Relaxed structures from a DFT study of Li on Hf's site in HfS2 (P-3m1)

They can include metastable forms and reference structures, such as a clean host or a free molecule. Learned potentials proposed many of the starting structures, and made any amorphous part.

A periodic cell (Hf17LiS36, charge -3), relaxed in r2SCAN+rVV10:
54
Lattice="10.8913 0 0 5.4457 9.4321 0 0 0 11.7602" pbc="T T T"
Li 0.008 0.01 0.014
Hf 7.365 0.002 0.001
Hf 3.689 6.376 0.004
Hf 7.213 6.378 -0.001
Hf 10.896 6.287 0.076
S 3.651 2.107 1.435
S 7.252 2.106 1.441
S 5.451 5.222 1.44
S 9.064 5.23 1.414
S 12.725 5.227 1.418
S 10.894 8.403 1.418
S 10.897 2.172 1.461
S 7.33 8.35 1.459
S 14.467 8.353 1.46
S 1.816 1.049 4.449
S 9.077 1.049 4.449
S 5.447 7.339 4.447
S 9.076 7.338 4.449
S 12.709 7.339 4.448
S 5.448 1.052 4.451
S 3.632 4.191 4.452
S 7.262 4.191 4.451
S 10.893 4.191 4.451
Hf 0 0.001 5.88
Hf 3.63 0.002 5.88
Hf 7.263 0.001 5.88
Hf 1.815 3.142 5.883
Hf 5.446 3.144 5.89
Hf 9.077 3.143 5.883
Hf 3.634 6.289 5.876
Hf 7.26 6.288 5.877
Hf 10.893 6.289 5.87
S 3.631 2.095 7.314
S 7.261 2.095 7.313
S 10.892 2.095 7.313
S 5.446 5.241 7.311
S 9.076 5.241 7.308
S 12.708 5.24 7.307
S 7.262 8.383 7.309
S 10.892 8.383 7.308
S 14.522 8.383 7.31
S 5.453 1.03 10.338
S 1.878 1.08 10.298
S 9.017 1.082 10.298
S 3.623 4.203 10.344
S 7.28 4.201 10.344
S 10.894 4.208 10.319
S 5.448 7.258 10.297
S 9.095 7.328 10.323
S 12.694 7.328 10.327
Hf 5.455 3.141 11.686
Hf 3.536 0.003 11.757
Hf 1.77 3.056 11.755
Hf 9.132 3.052 11.758

A periodic cell (Hf17LiS36, charge -1), relaxed in r2SCAN+rVV10 with forces of up to 0.13 eV/Å left:
54
Lattice="10.8913 0 0 5.4457 9.4321 0 0 0 11.7602" pbc="T T T"
Hf 5.501 3.133 0.007
Hf 10.848 6.333 0.005
Hf 3.71 6.421 0.013
Hf 7.242 6.361 0.078
Hf 9.057 9.414 0.282
S 11.225 1.771 0.859
S 7.401 2.125 1.372
S 9.13 5.102 1.355
S 3.697 2.217 1.495
S 5.456 5.229 1.462
S 12.691 5.315 1.479
S 14.395 8.347 1.463
S 10.932 8.395 1.495
S 7.318 8.277 1.564
S 1.816 1.051 4.446
S 5.449 1.053 4.447
S 9.085 1.054 4.436
S 7.265 4.195 4.45
S 10.894 4.186 4.443
S 5.451 7.34 4.449
S 3.63 4.194 4.451
S 9.08 7.333 4.457
S 12.71 7.337 4.451
Hf 3.635 0 5.877
Hf 7.269 0.002 5.876
Hf 10.89 0.001 5.878
Hf 1.818 3.144 5.882
Hf 5.447 3.149 5.881
Hf 9.074 3.143 5.884
Hf 3.637 6.294 5.877
Hf 7.259 6.292 5.883
Hf 10.899 6.289 5.879
S 3.63 2.093 7.321
S 7.258 2.095 7.306
S 10.895 2.095 7.316
S 5.446 5.24 7.308
S 9.08 5.241 7.311
S 12.714 5.239 7.308
S 7.263 8.393 7.319
S 10.898 8.388 7.309
S 14.525 8.385 7.308
S 8.954 1.04 10.185
S 3.732 4.203 10.276
S 7.264 4.222 10.269
S 10.967 4.308 10.264
S 5.482 7.168 10.291
S 12.706 7.324 10.315
S 5.313 1.027 10.403
S 9.053 7.463 10.397
S 1.411 1.162 10.865
Hf 9.059 3.107 11.482
Hf 7.337 0.018 11.683
Hf 12.865 3.437 11.734
Li 5.233 9.03 11.746

A periodic cell (Hf17LiS36, charge +1), relaxed in r2SCAN+rVV10 with forces of up to 0.14 eV/Å left:
54
Lattice="10.8913 0 0 5.4457 9.4321 0 0 0 11.7602" pbc="T T T"
Hf 14.565 6.488 0.026
Hf 7.192 6.562 0.043
Hf 5.404 3.299 0.071
Hf 10.843 6.467 0.053
S 3.49 2.304 1.381
S 7.218 2.288 1.415
S 9.041 5.301 1.398
S 12.679 5.303 1.363
S 7.238 8.568 1.394
S 10.827 8.578 1.377
S 5.408 5.41 1.487
S 14.124 8.536 1.697
S 10.045 0.382 2.5
S 5.54 0.933 4.411
S 9.196 0.9 4.4
S 3.708 4.108 4.446
S 7.354 4.113 4.404
S 10.99 4.073 4.396
S 9.152 7.246 4.411
S 12.801 7.217 4.444
S 1.857 0.941 4.473
S 5.513 7.275 4.501
Hf 5.537 3.041 5.828
Hf 7.333 6.196 5.83
Hf 10.974 6.187 5.815
Hf 9.157 9.348 5.829
Hf 1.913 3.046 5.895
Hf 9.171 3.165 5.868
Hf 3.723 6.174 5.923
Hf 12.706 9.253 5.901
Hf 5.59 9.301 6.042
S 7.413 1.961 7.212
S 3.741 1.997 7.282
S 10.931 2.028 7.302
S 5.548 5.112 7.295
S 12.757 5.143 7.307
S 9.164 5.158 7.29
S 7.402 8.258 7.34
S 10.951 8.265 7.302
S 14.57 8.303 7.333
S 1.863 1.304 10.22
S 3.706 4.439 10.241
S 5.386 1.278 10.293
S 10.83 4.316 10.342
S 7.135 4.363 10.256
S 5.391 7.316 10.299
S 9.044 7.467 10.317
S 12.709 7.501 10.375
S 9.144 1.189 10.528
Li 0.21 0.016 11.313
Hf 1.966 3.387 11.459
Hf 8.851 3.382 11.549
Hf 7.16 0.24 11.621
Hf 3.481 0.174 11.701

A periodic cell (Hf17LiS36, charge +3), relaxed in r2SCAN+rVV10 with forces of up to 0.13 eV/Å left:
54
Lattice="10.8913 0 0 5.4457 9.4321 0 0 0 11.7602" pbc="T T T"
Hf 10.796 6.472 0.031
Hf 7.111 6.582 0.047
Hf 5.341 3.372 0.082
S 12.642 5.379 1.337
S 3.396 2.369 1.375
S 8.977 5.359 1.407
S 7.139 8.628 1.387
S 10.751 8.613 1.378
S 7.114 2.351 1.451
S 5.307 5.481 1.467
S 13.993 8.433 1.809
S 9.914 0.321 2.449
S 5.614 0.883 4.41
S 9.232 0.865 4.366
S 11.042 4.032 4.391
S 3.782 4.063 4.433
S 7.432 4.07 4.408
S 9.223 7.207 4.404
S 1.929 0.899 4.455
S 5.59 7.226 4.481
S 12.865 7.173 4.458
Hf 5.609 3.003 5.833
Hf 11.03 6.142 5.82
Hf 7.393 6.157 5.824
Hf 9.223 9.311 5.821
Hf 1.976 3.015 5.875
Hf 9.24 3.147 5.893
Hf 3.792 6.127 5.918
Hf 12.756 9.211 5.929
Hf 5.68 9.248 6.01
S 7.482 1.924 7.219
S 3.806 1.958 7.278
S 11.001 1.974 7.28
S 5.619 5.075 7.294
S 9.223 5.13 7.305
S 12.824 5.101 7.297
S 7.465 8.225 7.344
S 10.994 8.219 7.316
S 14.65 8.271 7.307
S 1.835 1.353 10.188
S 3.649 4.462 10.2
S 5.333 1.294 10.312
S 7.086 4.404 10.274
S 10.751 4.356 10.329
S 5.367 7.376 10.255
S 8.974 7.534 10.356
S 12.628 7.587 10.368
S 9.136 1.199 10.675
Li 0.222 0.05 11.319
Hf 12.788 3.444 11.438
Hf 8.796 3.431 11.587
Hf 3.421 0.255 11.717
Hf 7.089 0.309 11.691
Hf 14.504 6.529 11.667

A periodic cell (Hf17LiS36, charge -2, atomic moments summing to 0.7 μB), relaxed in r2SCAN+rVV10:
54
Lattice="10.8913 0 0 5.4457 9.4321 0 0 0 11.7602" pbc="T T T"
Li 0.006 0.007 0.009
Hf 1.793 3.085 -0.001
Hf 9.128 3.06 0.011
Hf 3.664 6.347 0
Hf 10.879 6.28 0.039
Hf 12.777 9.423 0.008
S 3.66 2.111 1.434
S 7.256 2.095 1.447
S 10.912 2.176 1.445
S 5.446 5.232 1.439
S 9.068 5.237 1.403
S 12.707 5.229 1.424
S 7.342 8.355 1.439
S 10.88 8.384 1.422
S 14.433 8.329 1.46
S 1.818 1.05 4.454
S 9.076 1.05 4.454
S 5.447 1.051 4.453
S 3.633 4.192 4.453
S 7.261 4.192 4.453
S 10.893 4.191 4.454
S 5.448 7.337 4.453
S 9.076 7.338 4.451
S 12.708 7.338 4.452
Hf 0.002 0 5.88
Hf 3.632 0 5.88
Hf 7.261 0 5.88
Hf 1.816 3.144 5.882
Hf 5.446 3.144 5.885
Hf 9.076 3.145 5.881
Hf 3.632 6.288 5.878
Hf 7.264 6.288 5.879
Hf 10.893 6.289 5.874
S 3.631 2.094 7.308
S 7.264 2.095 7.308
S 10.892 2.096 7.307
S 5.447 5.242 7.306
S 9.078 5.241 7.308
S 12.706 5.241 7.306
S 7.263 8.383 7.306
S 10.892 8.382 7.307
S 14.521 8.383 7.305
S 5.466 1.048 10.338
S 1.914 1.104 10.3
S 9.004 1.077 10.321
S 3.64 4.203 10.335
S 10.899 4.2 10.321
S 5.433 7.255 10.313
S 9.089 7.337 10.313
S 12.686 7.321 10.326
S 7.277 4.194 10.356
Hf 5.468 3.153 11.721
Hf 7.217 6.372 11.748
Hf 3.57 0.009 11.751

A periodic cell (Hf17LiS36, atomic moments summing to 0.6 μB), relaxed in r2SCAN+rVV10 with forces of up to 0.17 eV/Å left:
54
Lattice="10.8913 0 0 5.4457 9.4321 0 0 0 11.7602" pbc="T T T"
Hf 7.284 6.393 0.042
Hf 5.488 3.156 0.096
Hf 10.936 6.314 0.068
S 7.354 2.135 1.406
S 3.594 2.163 1.428
S 9.111 5.139 1.378
S 12.781 5.196 1.381
S 10.954 8.418 1.415
S 5.476 5.28 1.471
S 7.401 8.362 1.511
S 14.404 8.416 1.613
S 10.633 0.179 1.682
S 1.798 1.085 4.474
S 5.432 1.086 4.464
S 9.045 1.095 4.503
S 3.609 4.24 4.456
S 7.253 4.242 4.461
S 10.873 4.231 4.472
S 5.433 7.379 4.474
S 9.061 7.369 4.475
S 12.687 7.37 4.491
Hf 3.616 0.039 5.904
Hf 7.234 0.043 5.924
Hf 10.873 0.035 5.923
Hf 5.431 3.195 5.88
Hf 9.054 3.192 5.916
Hf 12.698 3.184 5.896
Hf 7.244 6.331 5.903
Hf 10.87 6.332 5.913
Hf 14.516 6.328 5.903
S 3.627 2.136 7.322
S 7.226 2.144 7.336
S 10.878 2.139 7.334
S 5.434 5.272 7.332
S 9.053 5.285 7.348
S 12.693 5.279 7.335
S 7.249 8.423 7.341
S 14.501 8.418 7.344
S 10.866 8.424 7.351
S 5.451 1.118 10.339
S 9.031 1.102 10.283
S 1.954 1.152 10.291
S 7.195 4.236 10.264
S 3.781 4.268 10.252
S 5.497 7.202 10.297
S 9.126 7.343 10.345
S 12.742 7.336 10.335
S 10.934 4.154 10.361
Li 0.1 0.008 11.098
Hf 2.057 3.246 11.513
Hf 8.93 3.207 11.503
Hf 7.276 0.067 11.636
Hf 3.6 0.027 11.743
Hf 3.744 6.386 11.737

A periodic cell (Hf17LiS36, charge +2, atomic moments summing to 0.7 μB), relaxed in r2SCAN+rVV10 with forces of up to 0.14 eV/Å left:
54
Lattice="10.8913 0 0 5.4457 9.4321 0 0 0 11.7602" pbc="T T T"
Hf 10.841 6.467 0.036
Hf 7.177 6.571 0.033
Hf 5.394 3.331 0.076
S 12.691 5.345 1.336
S 3.465 2.335 1.376
S 7.19 2.325 1.432
S 9.028 5.327 1.396
S 7.191 8.603 1.377
S 10.818 8.593 1.378
S 5.373 5.447 1.459
S 14.081 8.452 1.768
S 9.989 0.316 2.484
S 5.564 0.92 4.41
S 9.2 0.881 4.375
S 3.726 4.092 4.434
S 7.383 4.098 4.404
S 10.998 4.059 4.39
S 9.17 7.228 4.404
S 12.815 7.197 4.448
S 1.871 0.93 4.46
S 5.537 7.253 4.485
Hf 5.556 3.039 5.827
Hf 7.347 6.182 5.823
Hf 10.986 6.168 5.814
Hf 9.171 9.333 5.815
Hf 1.93 3.042 5.885
Hf 9.194 3.171 5.883
Hf 3.744 6.152 5.917
Hf 12.704 9.229 5.915
Hf 5.625 9.277 6.031
S 7.434 1.945 7.204
S 3.758 1.983 7.27
S 10.949 2.004 7.29
S 5.57 5.105 7.295
S 12.776 5.132 7.302
S 9.178 5.152 7.299
S 7.42 8.246 7.339
S 10.953 8.245 7.307
S 14.594 8.292 7.311
S 1.884 1.328 10.19
S 3.701 4.432 10.201
S 5.383 1.28 10.294
S 10.815 4.331 10.328
S 7.128 4.375 10.256
S 5.408 7.335 10.252
S 9.034 7.505 10.332
S 12.687 7.555 10.365
S 9.169 1.184 10.62
Li 0.238 0.026 11.289
Hf 12.847 3.408 11.442
Hf 8.846 3.412 11.558
Hf 3.473 0.214 11.707
Hf 7.133 0.281 11.655
Hf 14.558 6.489 11.68

A periodic cell (Hf17LiS36, charge +3), relaxed in r2SCAN+rVV10 with forces of up to 0.15 eV/Å left:
54
Lattice="10.8913 0 0 5.4457 9.4321 0 0 0 11.7602" pbc="T T T"
Hf 10.912 6.418 0.012
Hf 3.907 0.15 0.084
Hf 7.396 0.166 0.06
Hf 5.474 3.319 0.155
Hf 9.024 3.348 0.22
Hf 12.807 3.396 0.482
S 7.097 8.955 1.124
S 5.511 5.503 1.44
S 8.992 5.58 1.449
S 14.476 8.433 1.465
S 10.943 8.486 1.536
S 7.283 2.211 1.593
S 12.746 5.549 1.599
S 3.812 2.213 1.651
S 10.89 2.772 2.259
S 10.882 3.824 4.108
S 9.076 0.849 4.398
S 1.804 0.855 4.4
S 5.446 0.898 4.423
S 7.245 4.046 4.401
S 3.63 4.053 4.419
S 5.432 7.184 4.427
S 9.063 7.2 4.381
S 12.721 7.199 4.407
Hf 1.865 2.929 5.846
Hf 9.01 2.925 5.835
Hf 5.439 3.007 5.838
Hf 7.252 6.127 5.842
Hf 10.882 6.279 5.819
Hf 9.047 9.285 5.822
Hf 12.722 9.295 5.837
Hf 3.62 6.129 5.872
Hf 5.436 9.264 5.887
S 10.882 1.981 7.248
S 9.15 5.044 7.172
S 12.614 5.05 7.189
S 3.632 1.924 7.281
S 7.251 1.935 7.288
S 5.444 5.09 7.292
S 7.26 8.218 7.29
S 10.882 8.227 7.275
S 14.507 8.229 7.303
S 5.391 7.262 10.164
S 9.146 7.547 10.337
S 12.688 7.487 10.338
S 5.482 1.268 10.378
S 7.321 4.286 10.409
S 9.031 1.352 10.462
S 3.546 4.172 10.52
S 11.013 4.15 10.627
S 1.521 0.907 11.272
Li 15.892 9.197 11.493
Hf 7.216 6.476 11.611
Hf 14.561 6.454 11.704

A periodic cell (Hf17LiS36, charge +3, atomic moments summing to 1.4 μB), relaxed in r2SCAN+rVV10 with forces of up to 0.14 eV/Å left:
54
Lattice="10.8913 0 0 5.4457 9.4321 0 0 0 11.7602" pbc="T T T"
Hf 7.384 0.192 0.029
Hf 10.909 6.446 0.01
Hf 3.901 0.169 0.067
Hf 5.47 3.331 0.16
Hf 9.029 3.365 0.27
Hf 12.802 3.403 0.51
S 7.057 8.986 1.098
S 5.509 5.521 1.427
S 8.989 5.605 1.448
S 10.937 8.503 1.523
S 14.471 8.453 1.451
S 7.272 2.208 1.593
S 12.764 5.596 1.58
S 3.805 2.214 1.651
S 10.88 2.757 2.267
S 10.881 3.806 4.113
S 1.808 0.84 4.414
S 9.076 0.829 4.414
S 5.452 0.876 4.433
S 3.629 4.042 4.425
S 7.249 4.032 4.41
S 5.436 7.173 4.442
S 9.068 7.188 4.397
S 12.725 7.181 4.414
Hf 9.008 2.911 5.841
Hf 5.439 2.991 5.835
Hf 10.887 6.274 5.834
Hf 9.049 9.279 5.836
Hf 12.722 9.287 5.849
Hf 1.872 2.912 5.853
Hf 3.628 6.116 5.88
Hf 7.251 6.114 5.852
Hf 5.442 9.254 5.901
S 9.157 5.029 7.178
S 12.618 5.032 7.194
S 3.632 1.917 7.294
S 7.25 1.923 7.291
S 10.887 1.97 7.255
S 5.444 5.066 7.3
S 7.269 8.204 7.3
S 10.889 8.213 7.289
S 14.508 8.21 7.313
S 5.403 7.246 10.128
S 12.694 7.507 10.324
S 9.149 7.567 10.33
S 5.473 1.296 10.369
S 7.337 4.29 10.415
S 9.027 1.391 10.462
S 3.53 4.17 10.523
S 11.016 4.166 10.655
S 1.517 0.935 11.249
Li 15.89 9.189 11.39
Hf 7.213 6.477 11.588
Hf 14.572 6.445 11.667

A periodic cell (Hf17LiS36, atomic moments summing to 0.7 μB), relaxed in r2SCAN+rVV10 with forces of up to 0.19 eV/Å left:
54
Lattice="10.8913 0 0 5.4457 9.4321 0 0 0 11.7602" pbc="T T T"
Hf 3.613 0.006 0.043
Hf 7.309 6.325 0.233
Li 0.337 0.332 0.281
S 14.912 8.301 0.921
S 7.31 2.003 1.323
S 11.059 8.413 1.326
S 3.647 2.132 1.41
S 10.87 2.333 1.446
S 12.632 5.254 1.441
S 5.392 5.16 1.456
S 9.105 5.228 1.452
S 7.487 8.37 1.595
S 1.836 1.065 4.423
S 5.46 1.073 4.419
S 9.092 1.058 4.403
S 3.652 4.208 4.42
S 7.273 4.208 4.419
S 10.911 4.214 4.424
S 5.467 7.353 4.415
S 9.089 7.356 4.428
S 12.733 7.359 4.404
Hf 0.013 0.018 5.847
Hf 7.276 0.019 5.846
Hf 9.094 3.157 5.842
Hf 3.652 6.308 5.847
Hf 3.65 0.019 5.859
Hf 1.832 3.16 5.851
Hf 5.463 3.164 5.859
Hf 7.276 6.303 5.858
Hf 10.917 6.309 5.851
S 3.644 2.116 7.29
S 7.276 2.114 7.28
S 10.909 2.113 7.277
S 5.456 5.262 7.298
S 9.097 5.255 7.278
S 12.73 5.261 7.277
S 7.274 8.402 7.292
S 10.913 8.403 7.287
S 14.536 8.4 7.282
S 9.035 1.17 10.149
S 5.422 1.058 10.239
S 3.663 4.139 10.245
S 10.91 4.218 10.248
S 12.682 7.241 10.225
S 1.909 1.052 10.321
S 7.223 4.346 10.363
S 8.958 7.332 10.358
S 5.135 7.752 10.929
Hf 7.308 0.036 11.45
Hf 9.106 3.096 11.624
Hf 1.758 3.043 11.697
Hf 5.504 3.116 11.732
Hf 3.498 6.026 11.742
Hf 10.87 6.316 11.705

A periodic cell (Hf17LiS36, charge -1), relaxed in r2SCAN+rVV10 with forces of up to 0.15 eV/Å left:
54
Lattice="10.8913 0 0 5.4457 9.4321 0 0 0 11.7602" pbc="T T T"
Hf 14.528 6.343 0.056
Hf 12.705 9.382 0.271
S 10.566 1.762 0.877
S 12.637 5.095 1.338
S 3.488 2.102 1.354
S 5.438 5.211 1.436
S 7.358 8.335 1.41
S 7.183 2.192 1.489
S 9.083 5.307 1.469
S 14.457 8.25 1.541
S 10.833 8.373 1.481
S 1.777 1.026 4.415
S 5.418 1.026 4.421
S 9.044 1.027 4.419
S 3.597 4.17 4.428
S 7.235 4.167 4.427
S 10.861 4.16 4.423
S 5.415 7.315 4.426
S 9.044 7.313 4.429
S 12.673 7.308 4.432
Hf 5.418 3.121 5.854
Hf 9.044 3.116 5.861
Hf 12.679 3.115 5.864
Hf 7.226 6.265 5.854
Hf 10.855 6.264 5.857
Hf 14.495 6.269 5.858
Hf 9.041 9.41 5.853
Hf 12.675 9.407 5.852
Hf 16.302 9.409 5.853
S 3.607 2.071 7.283
S 7.232 2.066 7.297
S 10.857 2.069 7.297
S 5.414 5.212 7.282
S 9.042 5.212 7.287
S 12.675 5.215 7.288
S 7.228 8.361 7.281
S 10.859 8.364 7.286
S 14.49 8.368 7.297
S 1.944 1.036 10.154
S 5.391 7.109 10.233
S 3.617 4.196 10.254
S 7.169 4.169 10.263
S 10.797 4.278 10.255
S 9.065 7.307 10.282
S 5.577 1.006 10.39
S 12.721 7.442 10.382
S 9.482 1.142 10.896
Hf 1.815 3.1 11.483
Li 5.756 9.059 11.493
Hf 5.381 3.112 11.746
Hf 10.901 6.309 11.743
Hf 7.157 6.405 11.731
Hf 8.99 9.427 11.668
Hf 8.899 3.412 11.758

A periodic cell (Hf17LiS36, charge -3), relaxed in r2SCAN+rVV10 with forces of up to 0.19 eV/Å left:
54
Lattice="10.8913 0 0 5.4457 9.4321 0 0 0 11.7602" pbc="T T T"
Hf 3.525 0.001 0.013
Hf 7.351 0.006 0.011
Hf 12.645 3.056 0.012
Hf 7.196 6.38 0.022
Hf 14.556 6.379 0.02
Hf 10.879 6.288 0.093
Li 5.507 9.429 0.132
S 3.634 2.109 1.449
S 7.235 2.108 1.448
S 9.051 5.221 1.424
S 12.705 5.225 1.437
S 10.879 8.403 1.433
S 10.884 2.164 1.471
S 5.434 5.226 1.458
S 7.327 8.343 1.493
S 14.437 8.351 1.484
S 1.803 1.047 4.465
S 9.067 1.047 4.47
S 5.432 1.051 4.468
S 3.619 4.191 4.469
S 7.247 4.192 4.468
S 10.883 4.188 4.467
S 5.436 7.335 4.462
S 9.061 7.338 4.468
S 12.697 7.334 4.469
Hf 3.615 0.002 5.899
Hf 7.248 0 5.898
Hf 5.432 3.144 5.907
Hf 9.062 3.145 5.899
Hf 12.695 3.139 5.9
Hf 7.247 6.288 5.897
Hf 10.878 6.287 5.889
Hf 14.517 6.288 5.896
Hf 16.328 9.426 5.899
S 3.62 2.095 7.333
S 7.249 2.095 7.329
S 10.878 2.091 7.327
S 5.434 5.239 7.332
S 9.061 5.241 7.328
S 12.697 5.238 7.324
S 7.252 8.381 7.332
S 10.876 8.381 7.326
S 14.509 8.382 7.328
S 1.853 1.073 10.328
S 8.977 1.089 10.293
S 10.881 4.208 10.331
S 5.433 7.278 10.335
S 9.078 7.325 10.339
S 12.679 7.325 10.34
S 5.429 1.035 10.36
S 3.606 4.207 10.356
S 7.263 4.208 10.358
Hf 5.436 3.153 11.701
Hf 9.118 3.047 11.754

A periodic cell (Hf17LiS36, charge -1), relaxed in r2SCAN+rVV10 with forces of up to 0.11 eV/Å left:
54
Lattice="10.8913 0 0 5.4457 9.4321 0 0 0 11.7602" pbc="T T T"
Hf 3.592 0.011 0.053
Li 0.378 0.346 0.194
Hf 7.301 6.344 0.248
S 14.931 8.296 0.869
S 7.308 1.991 1.33
S 11.054 8.422 1.327
S 3.656 2.133 1.424
S 10.877 2.301 1.46
S 5.388 5.152 1.46
S 9.099 5.231 1.458
S 12.64 5.255 1.451
S 7.436 8.4 1.573
S 1.834 1.066 4.426
S 5.46 1.068 4.418
S 9.092 1.058 4.412
S 3.645 4.21 4.419
S 7.275 4.209 4.417
S 10.912 4.21 4.429
S 5.461 7.357 4.416
S 9.097 7.356 4.433
S 12.733 7.361 4.414
Hf 5.457 3.163 5.85
Hf 9.093 3.157 5.848
Hf 3.651 6.301 5.849
Hf 7.279 6.303 5.848
Hf 0.018 0.019 5.853
Hf 3.648 0.023 5.858
Hf 7.273 0.025 5.855
Hf 1.834 3.158 5.856
Hf 10.914 6.305 5.854
S 3.651 2.117 7.284
S 7.271 2.121 7.276
S 10.906 2.114 7.281
S 5.463 5.26 7.292
S 9.092 5.255 7.28
S 12.729 5.257 7.282
S 7.275 8.397 7.29
S 10.911 8.401 7.287
S 14.536 8.398 7.282
S 5.421 1.06 10.236
S 9.029 1.181 10.16
S 12.665 7.237 10.228
S 1.941 1.085 10.302
S 3.664 4.133 10.251
S 10.908 4.22 10.271
S 7.23 4.35 10.377
S 8.962 7.331 10.365
S 5.135 7.708 10.879
Hf 7.306 0.043 11.439
Hf 9.119 3.085 11.65
Hf 1.753 3.031 11.725
Hf 5.508 3.12 11.726
Hf 3.497 6.021 11.741
Hf 10.864 6.319 11.724

A periodic cell (Hf17LiS36, charge +1), relaxed in r2SCAN+rVV10 with forces of up to 0.10 eV/Å left:
54
Lattice="10.8913 0 0 5.4457 9.4321 0 0 0 11.7602" pbc="T T T"
Hf 14.568 6.49 0.005
Hf 3.917 0.13 0.098
Hf 7.418 0.153 0.064
Hf 10.912 6.408 0.058
Hf 5.471 3.321 0.159
Hf 9.026 3.317 0.191
Hf 12.804 3.394 0.464
S 7.129 8.951 1.15
S 5.528 5.487 1.467
S 8.995 5.543 1.453
S 10.96 8.488 1.547
S 14.485 8.452 1.483
S 3.813 2.218 1.647
S 7.293 2.212 1.581
S 12.75 5.512 1.617
S 10.884 2.68 2.193
S 10.87 3.766 4.032
S 1.805 0.84 4.402
S 9.065 0.831 4.399
S 5.439 0.907 4.42
S 3.626 4.068 4.408
S 7.233 4.056 4.391
S 5.431 7.191 4.437
S 9.057 7.203 4.396
S 12.705 7.192 4.417
Hf 1.845 2.938 5.792
Hf 9.01 2.935 5.784
Hf 5.432 3.008 5.819
Hf 10.879 6.319 5.848
Hf 9.046 9.307 5.822
Hf 12.717 9.31 5.831
Hf 3.621 6.14 5.878
Hf 7.238 6.132 5.854
Hf 5.428 9.261 5.903
S 10.878 1.998 7.226
S 9.151 5.033 7.155
S 12.606 5.038 7.172
S 3.607 1.947 7.266
S 7.259 1.951 7.261
S 5.439 5.078 7.296
S 7.269 8.223 7.293
S 10.878 8.236 7.293
S 14.493 8.233 7.304
S 5.398 7.267 10.195
S 5.482 1.269 10.391
S 9.021 1.363 10.439
S 7.321 4.314 10.416
S 9.172 7.539 10.357
S 12.699 7.478 10.365
S 3.553 4.195 10.53
S 11.028 4.17 10.612
S 1.542 0.904 11.291
Li 15.871 9.219 11.492
Hf 7.208 6.485 11.618

A periodic cell (Hf17LiS36, charge +2, atomic moments summing to 0.7 μB), relaxed in r2SCAN+rVV10 with forces of up to 0.13 eV/Å left:
54
Lattice="10.8913 0 0 5.4457 9.4321 0 0 0 11.7602" pbc="T T T"
Hf 10.912 6.418 0.033
Hf 3.912 0.139 0.094
Hf 7.401 0.159 0.067
Hf 5.474 3.321 0.182
Hf 9.021 3.342 0.241
Hf 12.803 3.398 0.495
S 7.11 8.949 1.144
S 5.519 5.502 1.456
S 8.989 5.574 1.46
S 14.471 8.434 1.486
S 10.949 8.487 1.545
S 7.287 2.2 1.603
S 12.754 5.547 1.609
S 3.811 2.208 1.66
S 10.883 2.744 2.227
S 10.876 3.804 4.074
S 9.073 0.843 4.393
S 1.804 0.853 4.393
S 5.445 0.903 4.406
S 7.242 4.045 4.393
S 3.622 4.059 4.409
S 5.431 7.187 4.415
S 9.055 7.202 4.377
S 12.719 7.193 4.396
Hf 1.852 2.931 5.819
Hf 9.012 2.928 5.811
Hf 5.433 3.002 5.817
Hf 7.239 6.131 5.838
Hf 10.882 6.293 5.811
Hf 9.051 9.297 5.808
Hf 12.715 9.298 5.82
Hf 3.628 6.139 5.866
Hf 5.436 9.256 5.885
S 10.881 1.981 7.236
S 9.151 5.043 7.152
S 12.612 5.046 7.169
S 3.616 1.935 7.268
S 7.256 1.94 7.266
S 5.441 5.076 7.286
S 7.273 8.221 7.281
S 10.877 8.221 7.267
S 14.498 8.235 7.293
S 5.397 7.269 10.18
S 9.159 7.548 10.347
S 12.693 7.486 10.35
S 5.483 1.275 10.397
S 7.325 4.293 10.427
S 9.028 1.363 10.472
S 3.545 4.174 10.541
S 11.019 4.152 10.643
S 1.529 0.911 11.297
Li 15.888 9.201 11.502
Hf 7.217 6.48 11.616
Hf 14.568 6.465 11.72

A periodic cell (Hf17LiS36, charge -1), relaxed in r2SCAN+rVV10 with forces of up to 0.12 eV/Å left:
54
Lattice="10.8913 0 0 5.4457 9.4321 0 0 0 11.7602" pbc="T T T"
Hf 7.404 0.009 0.04
Hf 5.454 3.199 0.048
Hf 10.895 6.238 0.04
Hf 9.389 9.431 0.034
Hf 9.125 3.093 0.123
Hf 12.661 3.139 0.329
S 7.113 8.851 0.898
S 5.527 5.35 1.401
S 8.977 5.359 1.396
S 3.756 2.097 1.541
S 7.249 2.107 1.498
S 12.728 5.28 1.532
S 10.944 8.338 1.52
S 14.443 8.308 1.47
S 10.819 2.213 1.611
S 1.821 1.042 4.488
S 5.45 1.042 4.485
S 9.076 1.043 4.489
S 3.632 4.187 4.484
S 7.266 4.184 4.488
S 10.893 4.19 4.498
S 5.455 7.337 4.479
S 9.074 7.335 4.489
S 12.71 7.332 4.495
Hf 3.641 0.002 5.921
Hf 1.818 3.142 5.916
Hf 5.447 3.134 5.916
Hf 9.08 3.134 5.92
Hf 3.635 6.284 5.917
Hf 7.259 6.278 5.923
Hf 10.898 6.289 5.928
Hf 5.443 9.428 5.92
Hf 12.711 9.431 5.92
S 7.258 2.093 7.345
S 5.444 5.224 7.343
S 7.267 8.383 7.349
S 14.522 8.379 7.347
S 3.627 2.09 7.361
S 10.902 2.089 7.359
S 9.079 5.235 7.353
S 12.715 5.236 7.353
S 10.895 8.382 7.355
S 5.364 7.207 10.2
S 5.485 1.122 10.322
S 8.931 1.173 10.315
S 7.279 4.18 10.315
S 12.68 7.344 10.342
S 9.2 7.356 10.309
S 3.535 4.083 10.445
S 10.977 4.115 10.438
S 1.703 0.658 10.903
Hf 7.212 6.3 11.52
Li 15.863 9.288 11.594
Hf 14.544 6.341 11.716
